crystal & space group & method & computed band gap Eg [eV] & lab value \\
\hline
Cd5TeSe4 & I-4 & DD-r2SCANH with spin-orbit coupling & 1.65 & CdSe0.8Te0.2 (alloy, P63mc): band gap 1.56 eV (film, optical absorption) \\
AlGePo & R-3m & HSE06 & 0.63 & - \\
Ba2GeSe4 & P21/m & r2SCAN+rVV10 & 1.81 & - \\
ScLaS3 & Pnma & HSE06 & 2.79 & - \\
Hf23NiN12 & Pmm2 & r²SCAN & 0.00 & - \\
clinopyroxene MgGeO3 & C2/c & HSE06 & 4.53 & MgGeO3 (Pbca): optical gap 5.68 eV (polycrystal, 295 K, diffuse reflectance) \\
BaKPS4 & Pnma & DD-r2SCANH with spin-orbit coupling & 4.31 & - \\
BeGeP2 & I-42d & evGW0 & 1.87 & - \\